DFT results

Crystal & Space group & System & experimental value & Functional & Volume [Å³ per atom] \\
\hline
WMoRh$_{2}$ & P4/mmm, No. 123 & - & - & GGA-PBEsol & 14.4 \\
B11 TiAu & P4/nmm & +1.6% uniaxial strain along [001] & unstrained TiAu (Pm-3m): volume = 17.23 Å³/atom (diffraction) & HISS & 16.6 \\
LuCoZn & Imma, No. 74 & - & - & HSE & 16.0 \\
triniobium germanide & Pm-3m, No. 221 & - & Nb3Ge (Pm-3n): volume = 17.25 Å³/atom (diffraction) & GGA-PBEsol & 16.7 \\
AlAsSiSe & P3m1, No. 156 & uniaxial strain ε = +2% along [11-20] & - & r2SCAN+D3(BJ) & 24.1 \\
Sc$_{3}$CuO$_{6}$ & P-1, No. 2 & under biaxial strain of -1.5% in the (010) plane & - & DFT-LDA & 10.2 \\
RuRhZnSn & F-43m, No. 216 & - & - & GGA-PBEsol & 14.7 \\
Hf$_{5}$Ga$_{2}$C$_{3}$ & R-3m, No. 166 & - & - & HSE & 15.6 \\